First-principles data

hybrid DFT (HSE06) predicts that Na₃BiO₄ (space group P2/c, no. 13) has a computed energy band gap of 2.59 eV. When it is measured, the band gap is 2.61 eV (monoclinic, powder).

DFT (r2SCAN) predicts that Ba(O₂)F (space group Cm, no. 8) has a computed energy band gap of 0.39 eV.

hybrid DFT (HSE06) gives La3AsTe6 (space group Cmc21) a computed energy band gap of 1.08 eV.

hybrid DFT (HSE06) predicts that K₃Y₂PuS₆ (space group C2/m, no. 12) has a computed energy band gap of 2.48 eV.

r2SCAN+rVV10 predicts that Cs₂TlTcCl₆ (space group Fm-3m, no. 225) has a computed energy band gap of 0.62 eV.

hybrid DFT (HSE06) predicts that LiEuO₂ (space group Pnma, no. 62) has a computed energy band gap of 3.28 eV.

r2SCAN+rVV10 gives La4PSe2S (space group P2/m) a computed energy band gap of 0.00 eV.

GW (G0W0@r2SCAN) predicts that Li₂CdSiO₄ (space group Pmn2₁, no. 31) has a computed energy band gap of 5.64 eV.